Simulation summary

Crystal; Space group; observed; Method; Remark; Result
Hf5Sn3; P63/mcm; -; AM05; -; ΔEf -0.46 eV per atom
KTP-type AsO5RbTi; -; a = 13.218, b = 6.65, c = 10.761 Å (10 K, diffraction, on the paper's own axes); HSEsol; -; "a 13.157 angstrom; unit-cell parameter b 6.630 angstrom; lattice constant c 10.678 angstrom"
SrIn2As2; P63/mmc; -; r2SCAN0; -; K0 54 GPa
rock-salt TiN; Fm-3m; shear modulus 173 GPa (Brillouin scattering), Young's modulus 350 GPa, Poisson's ratio 0.22 (ceramic), C11 625 GPa (cubic), C12 171 GPa (cubic); LAK; -; "isotropic shear modulus 196 GPa; Young's modulus (isotropic average) 479 GPa; polycrystalline Poisson's ratio ν 0.223; elastic stiffness c11 602 GPa; elastic stiffness c12 131 GPa; elastic stiffness c13 131 GPa"
PS4Tl3; Pnma; -; GGA-PBE; -; ΔEf -0.43 eV per atom
CsCl-type IrY; -; -; r2SCAN+D3; in its own antiferromagnetic order; magnetization M 0.00 μB per atom
monoclinic ClKO3; -; formation enthalpy -397.73 kJ/mol (298.15 K); revPBE+D3; -; ΔEf -0.77 eV per atom
Th3P4-type La3S4; -; -; AM05; -; "isotropic shear modulus 35.5 GPa; Young's modulus (isotropic average) 93.0 GPa; polycrystalline Poisson's ratio ν 0.311; elastic stiffness c11 130 GPa; elastic stiffness c12 57.9 GPa; elastic stiffness c13 57.9 GPa"
BrFPb; P4/nmm; volume 22.10 Å³/atom (diffraction); BLYP; it relaxed far from the starting structure; atomic volume 40.8 Å³/atom
O3ScSm; Pnma; static permittivity 24 (capacitance at room temperature); HSEsol; -; ε(0) 21.8
CuMnO2; C2/m; -; r²SCAN; -; calculated energy band gap 0.83 eV
CsCuS3Zr; Cmcm; -; revTPSS; -; ΔEf -1.32 eV per atom
wolframite-type InNbO4; -; bulk modulus 179 GPa (wolframite); PBE0; -; K0 187 GPa
CeIn3; Pm-3m; formation enthalpy -47.88 kcal/mol (AuCu3 type, 298 K, DTA); BEEF-vdW; -; ΔEf -0.42 eV per atom
Mo5Ge3; P63/mcm; -; GGA-PBEsol; -; "a 7.376 angstrom; lattice constant c 5.086 angstrom"
γ'-MoC; P63/mmc; a = 2.932, c = 10.97 Å (γ′, hexagonal, x-ray diffraction); PBE0; -; "a 3.000 angstrom; lattice constant c 10.491 angstrom"